DFT results

PBE run on InGaAlSb3 (P3m1), +1.5% biaxial strain in the (0001) plane, other dimensions held finished: energy difference ΔE with respect to the unstrained lattice = 4.498 meV atom⁻¹, half-trace of the in-plane stress tensor (compression negative) = 1.476 GPa
PBEsol run on GaInO3 (R32) finished: crystal density = 6.885 g/cm³, mean nearest-neighbour (NN) spacing = 2.031 angstrom, unit cell dimension a = 5.284 angstrom, c-axis lattice parameter = 13.92 angstrom, avg. NN distance at the In site (6 neighbors) = 2.183 angstrom
PBEsol run on Ti2NiZn (P4/mmm), on the lattice of Ti2PtZn finished: mean nearest-neighbour (NN) spacing = 2.682 angstrom, avg. NN distance at the Ni site (14 neighbors) = 2.857 angstrom
PBE run on perovskite potassium magnesium fluoride, +1% biaxial strain in the (001) plane finished: mean clamped-ion dielectric constant = 2.064, orientationally averaged refractive index in the long-wavelength limit = 1.437, extraordinary minus ordinary refractive index = -0.002; vs experiment: unstrained KMgF3 (Pm-3m): electronic permittivity 1.85 (single crystal, infrared reflectivity at room temperature), refractive index 1.404 (at 632.8 nm)
PBE run on SnZnSe2 (R-3m) finished: minimum optical phonon frequency ω_min at the Γ point (imaginary modes negative) = -108.8 cm⁻¹
LDA run on GeNb3C3Sn (Pmm2) finished: calculated band gap = 0.00 eV
PBE run on IrPt4Al7 (P2/m) finished: minimum first-shell coordination distance d_min of Pt = 2.462 angstrom, distance from platinum to the furthest atom in its first coordination sphere = 3.021 angstrom
PBE run on CaNi2Si2 (I4/mmm) finished: density of electronic states g(E) within roughly 0.2 eV on either side of the Fermi level = 0.598 states/eV per atom
PBE run on YAl4BN6 (P3m1) finished: unit cell dimension a = 3.150 angstrom, c-axis lattice parameter = 15.41 angstrom, crystal density = 3.657 g/cm³, mean nearest-neighbour (NN) spacing = 1.854 angstrom, minimum first-shell coordination distance d_min of B = 1.504 angstrom, distance from boron to the furthest atom in its first coordination sphere = 1.504 angstrom
MACE-MPA-0 (machine-learned potential) run on HfZr4N5 (I4/m), +1.2% biaxial strain in the (100) plane finished: energy difference ΔE with respect to the unstrained lattice = 5.199 meV atom⁻¹, half-trace of the in-plane stress tensor (compression negative) = 5.635 GPa
PBEsol run on Hg4S3Se (P3m1) finished: ΔHf = -0.20 eV atom⁻¹
PBEsol run on Fe4Co (R-3m) (remark: doubtful) finished: density of electronic states g(E) within roughly 0.2 eV on either side of the Fermi level = 1.655 states/eV per atom
PBEsol run on Mn2NH (R-3m) (remark: doubtful: it includes the strain energy of another functional's geometry) finished: ΔHf = -0.23 eV atom⁻¹
AM05 run on wurtzite copper iodide, +2% uniaxial strain along [0001] finished: energy difference ΔE with respect to the unstrained lattice = 1.897 meV atom⁻¹
PBEsol run on wurtzite zinc selenide (P63mc) finished: mean atomic volume = 22.5 Å3/atom; vs experiment: volume 22.39 Å³/atom (diffraction)
PET-OMAD-S (machine-learned potential) run on CdZnSSe (P3m1) finished: minimum optical phonon frequency ω_min at the Γ point (imaginary modes negative) = 34.29 cm⁻¹
r2SCAN run on anatase (titanium dioxide), +3% biaxial strain in the (100) plane finished: energy difference ΔE with respect to the unstrained lattice = 17.21 meV atom⁻¹, half-trace of the in-plane stress tensor (compression negative) = 7.507 GPa
rVV10 run on ReMoO6 (P21/m) finished: density of electronic states g(E) within roughly 0.4 eV on either side of the Fermi level = 0.206 states/eV per atom
PBEsol run on Hf4AuCuAl6 (C2/m), -0.5% biaxial strain in the (001) plane finished: density of electronic states g(E) within roughly 0.4 eV on either side of the Fermi level = 0.647 states/eV per atom, energy difference ΔE with respect to the unstrained lattice = 0.828 meV atom⁻¹, half-trace of the in-plane stress tensor (compression negative) = -1.514 GPa
PBEsol+D3 run on Ga6N5P (Cm) finished: ΔHf = -0.62 eV atom⁻¹
PBE run on YSc2N3 (Cmcm) finished: ΔHf = -1.70 eV atom⁻¹
PBE run on α-titanium (P63/mmc) finished: density of electronic states g(E) within roughly 0.2 eV on either side of the Fermi level = 1.082 states/eV per atom, VRH shear modulus G = 45.82 GPa, Hill-averaged Young's modulus = 121.0 GPa, structural energy difference ΔE relative to the fcc phase = -57.67 meV atom⁻¹; vs experiment: shear modulus 44.8 GPa (polycrystal, 298 K), Young's modulus 103 GPa (298 K, wire)
PBEsol run on TiTaCo3Al3 (Pmm2), at 4.5 GPa finished: unit cell dimension a = 3.592 angstrom, b-axis length = 3.770 angstrom, c-axis lattice parameter = 7.635 angstrom, crystal density = 7.815 g/cm³, mean nearest-neighbour (NN) spacing = 2.538 angstrom, minimum first-shell coordination distance d_min of Ta = 2.613 angstrom
HSE06 run on Ca4P2O (I4/mmm) finished: calculated band gap = 2.08 eV